Simulation summary

| compound | space group | functional | bulk modulus [GPa] | observed |
|---|---|---|---|---|
| clinopyroxene CaFeSi2O6 | - | GGA-PBE | 107 | bulk modulus = 120.4 GPa (Brillouin scattering) |
| rhodium | - | PBE0 | 295 | bulk modulus = 266.5 GPa (300 K) |
| K2Mg(CO3)2 | R-3m | r²SCAN+rVV10 | 70 | bulk modulus = 57 GPa (single crystal, synchrotron single-crystal XRD in a diamond-anvil cell) |
| beta-lithium gallate | - | optB88-vdW | 91 | - |
| barite-type barium chromate | - | rev-vdW-DF2 | 54 | bulk modulus = 53 GPa (high-pressure X-ray diffraction in methanol-ethanol) |
| FeCr2O4 | Fd-3m | MS2 | 192 | bulk modulus = 184.8 GPa (normal spinel, literature compression study) |
| AlB2-type hafnium diboride | P6/mmm | r²SCAN+D4 | 261 | bulk modulus = 282 GPa (powder, radial X-ray diffraction under pressure) |
| α-tungsten monoboride | - | B3LYP | 343 | bulk modulus = 381 GPa (powder, radial X-ray diffraction in a diamond anvil cell to 36 GPa) |